Calculated properties

- TiGeO4 in P-42_1m, tetragonal, (110)-oriented surface: band alignment in G0W0 (on r2SCAN's bands) ionization energy (G0W0) 8.77 eV, G0W0 electron affinity of the most stable surface 5.26 eV
- brownmillerite Sr2In2O5 in Ima2, orthorhombic, (110)-oriented surface: band alignment in G0W0 (on r2SCAN's bands) ionization energy (G0W0) 5.04 eV, G0W0 electron affinity 2.17 eV
- Cd3O2S in Cc, monoclinic, (010)-oriented surface: band alignment in G0W0 (on r2SCAN's bands) ionization energy (G0W0) 7.02 eV, G0W0 electron affinity of the most stable surface 5.90 eV
- Aurivillius-phase CaBi2Ta2O9 in Cmc2_1, orthorhombic, (110)-oriented surface, against: CdTe: band alignment in G0W0 (on r2SCAN's bands) ionization energy (G0W0) 7.53 eV, G0W0 electron affinity 2.85 eV, G0W0 conduction band offset relative to CdTe 1.64 eV, G0W0 hole injection barrier from CdTe 1.24 eV, lower of the electron and hole barriers from CdTe (G0W0) 1.24 eV
- Zn2PN3 in Cmc2_1, orthorhombic, (310)-oriented surface: band alignment in G0W0 (on r2SCAN's bands) ionization energy (G0W0) 7.58 eV, G0W0 electron affinity 3.11 eV
- Bi2O2(SO4) in C2/c, monoclinic, (110)-oriented surface: band alignment in G0W0 (on r2SCAN's bands) (remark: about 1.3 eV more on a face of like energy) ionization energy (G0W0) 6.69 eV, G0W0 electron affinity of the most stable surface 2.12 eV
- rosiaite-type CaSb2O6, (0001)-oriented surface: band alignment in G0W0 (on r2SCAN's bands) ionization energy (G0W0) 7.40 eV, G0W0 electron affinity 1.82 eV, G0W0 driving force for photocatalytic hydrogen evolution at pH 7 2.21 eV, depth of the G₀W₀ valence band maximum below the water oxidation level at pH 7 2.15 eV, min(HER margin, OER margin) at pH = 7 (G0W0, lowest-energy facet) 2.15 eV
- Ca2SbH in P4/nmm, (001) surface: band alignment in G0W0 (on r2SCAN's bands) ionization energy (G0W0) 3.92 eV, G0W0 electron affinity 2.40 eV, one-shot GW hole barrier ΔE_v from InP for the most stable surface -2.06 eV, lower of the electron and hole barriers from InP (G0W0) -2.06 eV, G0W0 conduction band offset relative to InP for the most stable surface 2.13 eV
- double perovskite Sr2MgWO6 in I4/m, tetragonal, (100)-oriented surface: band alignment in G0W0 (on r2SCAN's bands) (remark: about 0.6 eV less on a face of like energy) ionization energy (G0W0) 7.72 eV, G0W0 electron affinity of the most stable surface 2.64 eV
- CaBiO3 in P21/c, (010) surface: band alignment in G0W0 (on r2SCAN's bands) (remark: about 0.8 eV less on a face of like energy; the crystal distorts in a learned potential) ionization energy (G0W0) 5.64 eV, G0W0 electron affinity 3.84 eV, depth of the G₀W₀ valence band maximum below the water oxidation level at pH 7 0.38 eV
- CdZn4S5 in P3m1, trigonal, (11-20)-oriented surface: band alignment in G0W0 (on r2SCAN's bands) ionization energy (G0W0) 6.88 eV, G0W0 electron affinity of the most stable surface 4.02 eV
- Bi2WO6 in C2/m, monoclinic, (20-1)-oriented surface: band alignment in G0W0 (on r2SCAN's bands) ionization energy (G0W0) 7.73 eV, G0W0 electron affinity 4.46 eV, one-shot GW hole barrier ΔE_v from GaAs for the most stable surface 2.00 eV, lower of the electron and hole barriers from GaAs (G0W0) -0.29 eV, G0W0 conduction band offset relative to GaAs for the most stable surface -0.29 eV
- ZnTe in F-43m, (110) surface: band alignment in G0W0 (on r2SCAN's bands) ionization energy (G0W0) 6.20 eV, G0W0 electron affinity 3.58 eV; vs expt.: ionisation energy 5.76 eV ((110) face); ZnTe (F-43m): electron affinity 3.5 eV (approximate value)
- ZnV2O6 in Pbcn, (010) surface: band alignment in G0W0 (on r2SCAN's bands) ionization energy (G0W0) 9.26 eV, G0W0 electron affinity of the most stable surface 5.86 eV
- IrBe4Al in F-43m, (110) surface: band alignment in G0W0 (on r2SCAN's bands) (remark: a learned potential puts a cut that couldn't be used 0.39 J/m² lower) ionization energy (G0W0) 5.31 eV, G0W0 electron affinity of the most stable surface 4.19 eV
- Zn2GeSiN4 in P2_1, monoclinic, (001)-oriented surface, against: GaN: band alignment in G0W0 (on r2SCAN's bands) ionization energy (G0W0) 7.65 eV, G0W0 electron affinity 3.16 eV, G0W0 conduction band offset relative to GaN 0.31 eV, G0W0 hole injection barrier from GaN 0.63 eV, lower of the electron and hole barriers from GaN (G0W0) 0.31 eV
- MgAs2 in I4122, (110) surface: band alignment in G0W0 (on r2SCAN's bands) ionization energy (G0W0) 5.29 eV, G0W0 electron affinity of the most stable surface 3.57 eV
- Ca2GeO4 in Pnma, (100) surface, atoms: as cut: band alignment in G0W0 (on r2SCAN's bands) ionization energy (G0W0) 5.61 eV, G0W0 electron affinity -0.93 eV
- RaTaO2N in P4/mmm, tetragonal, (201)-oriented surface: band alignment in G0W0 (on r2SCAN's bands) (remark: about 0.9 eV more on a face of like energy) ionization energy (G0W0) 4.46 eV, G0W0 electron affinity 3.05 eV
- Na2Mo3Te3O16 in C2, monoclinic, (001)-oriented surface: band alignment in G0W0 (on r2SCAN's bands) ionization energy (G0W0) 7.57 eV, G0W0 electron affinity 3.35 eV, G0W0 driving force for photocatalytic hydrogen evolution at pH 7 0.68 eV, depth of the G₀W₀ valence band maximum below the water oxidation level at pH 7 2.32 eV, min(HER margin, OER margin) at pH = 7 (G0W0, lowest-energy facet) 0.68 eV
- CuAu-ordered GaAlAs2 in P-4m2, (100) surface: band alignment in G0W0 (on r2SCAN's bands) ionization energy (G0W0) 6.05 eV, G0W0 electron affinity of the most stable surface 3.92 eV
- La3YO6 in R-3, rhombohedral, (21-34)-oriented surface: G0W0@r2SCAN, with the vacuum from r2SCAN ionization energy (G0W0) 5.86 eV, G0W0 electron affinity -0.27 eV
- Cs2HgGeTe4 in I-42m, tetragonal, (110)-oriented surface: band alignment in G0W0 (on r2SCAN's bands) (remark: about 2.0 eV more on a face of like energy) ionization energy (G0W0) 3.95 eV, G0W0 electron affinity of the most stable surface 2.48 eV
- Ca3MgTe4 in Cmmm, orthorhombic, (201)-oriented surface: G0W0@r2SCAN, with the vacuum from r2SCAN (remark: about 0.4 eV more on a face of like energy) ionization energy (G0W0) 5.69 eV, G0W0 electron affinity 2.81 eV
- rock-salt MgS, (100)-oriented surface: band alignment in G0W0 (on r2SCAN's bands) ionization energy (G0W0) 6.80 eV, G0W0 electron affinity of the most stable surface 1.94 eV
- CdZn4Te4Se in Imm2, orthorhombic, (010)-oriented surface: band alignment in G0W0 (on r2SCAN's bands) ionization energy (G0W0) 6.25 eV, G0W0 electron affinity of the most stable surface 4.00 eV
- GaAl2P3 in Cc, monoclinic, (010)-oriented surface: band alignment in G0W0 (on r2SCAN's bands) ionization energy (G0W0) 6.55 eV, G0W0 electron affinity of the most stable surface 3.97 eV
- Be2Si2As3P in C2, monoclinic, (11-1)-oriented surface: band alignment in G0W0 (on r2SCAN's bands) ionization energy (G0W0) 6.16 eV, G0W0 electron affinity of the most stable surface 4.29 eV
- Ga2TeS2 in I4_1md, tetragonal, (110)-oriented surface: band alignment in G0W0 (on r2SCAN's bands) ionization energy (G0W0) 6.77 eV, G0W0 electron affinity of the most stable surface 3.24 eV
- Ba2Bi2O5 in P2_1/c, monoclinic, (100)-oriented surface, against: water: G0W0@r2SCAN, with the vacuum from r2SCAN ionization energy (G0W0) 5.75 eV, G0W0 electron affinity 2.41 eV
- Ba2InTaO6 in Fm-3m, cubic, (100)-oriented surface: band alignment in G0W0 (on r2SCAN's bands) (remark: from the mean of two faces 2.0 eV apart) ionization energy (G0W0) 6.38 eV, G0W0 electron affinity -0.04 eV, G0W0 driving force for photocatalytic hydrogen evolution at pH 7 4.07 eV, depth of the G₀W₀ valence band maximum below the water oxidation level at pH 7 1.12 eV, min(HER margin, OER margin) at pH = 7 (G0W0, lowest-energy facet) 1.12 eV
- MgHg2Te3 in Cc, monoclinic, (010)-oriented surface: band alignment in G0W0 (on r2SCAN's bands) ionization energy (G0W0) 6.14 eV, G0W0 electron affinity of the most stable surface 4.93 eV